DFT results

[r2SCAN meta-GGA] Ca4Ni3O10 [Pbca]: rigidity modulus = 62 GPa, Young's modulus E = 160 GPa
[r²SCANh] BiCu24As7S32 [#111]: density = 4.65 g/cm3, energy relative to competing phases = 14 meV/atom
[r2SCAN meta-GGA] Ni4IrB3(101) surface [#140], no spin: specific surface energy = 1.8 J m-2
[HSE06 hybrid DFT] TiS [#160]: theoretical bandgap = 0.0 eV
[r2SCAN meta-GGA] SnSi9 [C2/m], (150) surface: IP = 4.9 eV
[r2SCAN meta-GGA] Ta16Ni47 [#139], no spin: E_f = -0.3 eV/atom
[r²SCAN+D4] Ga2SiS2 [P-3m1], (0001) surface: specific surface energy = 0.1 J m-2
[r2SCAN meta-GGA] ZrO2 [R-3]: rigidity modulus = 58 GPa, Young's modulus E = 151 GPa; vs experiment: ZrO2 (monoclinic, P21/c): shear modulus 96.3 GPa (polycrystal, 298 K); ZrO2 (phase not stated): Young's modulus 200 GPa (ceramic, in tension)
[r²SCAN+rVV10] NdSI [#29] (remark: 4f moments left out): magnetization M = 0.0 μB/atom
[r²SCAN+D4] AuHg2 [#63]: magnetization M = 0.0 μB/atom
[r²SCAN+rVV10] LaI2Cl [Cmcm]: rigidity modulus = 10 GPa, Young's modulus E = 25 GPa
[r²SCAN+rVV10] KCdF3 [Pnma]: E_f = -2.7 eV/atom
[r2SCAN meta-GGA] SrRuO3 [#148]: mean atomic volume = 14 Å3/atom; vs experiment: SrRuO3 (Pnma): volume 12.08 Å³/atom (diffraction)
[r²SCAN+rVV10] NaLiMgSiTe4 [Pc], (010) surface: IP = 5.7 eV
[r²SCAN+rVV10] Al15GeTe8S16 [#8]: density = 3.30 g/cm3, energy relative to competing phases = 40 meV/atom, cohesive energy = 4.19 eV/atom
[r²SCAN+rVV10] DyTiO3Cl [#12]: compression modulus = 108 GPa
[r²SCAN+rVV10] Zr2S [#129]: rigidity modulus = 57 GPa, Young's modulus E = 146 GPa
[r2SCAN meta-GGA] Ni7GeN [Pmma]: mean atomic volume = 11 Å3/atom
[BEEF-vdW, on RPBE's structures] Co7Al(111) surface [#225]: BEEF-vdW hydrogen adsorption energy E_ads = -0.45 eV, CO adsorption energy (BEEF-vdW) = -1.57 eV, BEEF-vdW adsorption energy difference E_ads(H) − E_ads(CO) = 1.12 eV
[GGA-PBEsol] Pd5Au4Sn [#65]: compression modulus = 183 GPa
[HSE06 hybrid DFT] GdYBiSc3O6(O2)3 [P1]: theoretical minimum direct band gap = 4.54 eV
[r2SCAN meta-GGA] Zr5ZnPb3 [#193]: mean formation energy of a set of vacancies = 1.88 eV
[r2SCAN meta-GGA] ScCo7Ga16 [#1]: E_f = -0.2 eV/atom
[PBE0] Y5GaSi6O21 [C2]: density = 4.12 g/cm3, energy relative to competing phases = 22 meV/atom
[r2SCAN meta-GGA] Lu2Mo3O12 [#113]: theoretical bandgap = 3.9 eV
[r2SCAN meta-GGA] Mg2ZrRh2 [#139]: E_f = -0.7 eV/atom
[r²SCAN+rVV10] In2Se [#194]: rigidity modulus = 13 GPa, Young's modulus E = 35 GPa
[r2SCAN meta-GGA] TiMn2Co4Sb3 [#156]: mean atomic volume = 15 Å3/atom
[r2SCAN meta-GGA] La11Se8S8 [#81]: magnetization M = 0.0 μB/atom
[HSE06 hybrid DFT] B3 BeSe: magnetization M = 0.0 μB/atom
[r2SCAN meta-GGA] Na2Sr3(O2)4 [#15]: ion-clamped dielectric constant (r²SCAN) = 2.82
[r2SCAN meta-GGA] In2(CN2)3 [P312]: density = 3.76 g/cm3, energy relative to competing phases = 23 meV/atom, cohesive energy = 5.15 eV/atom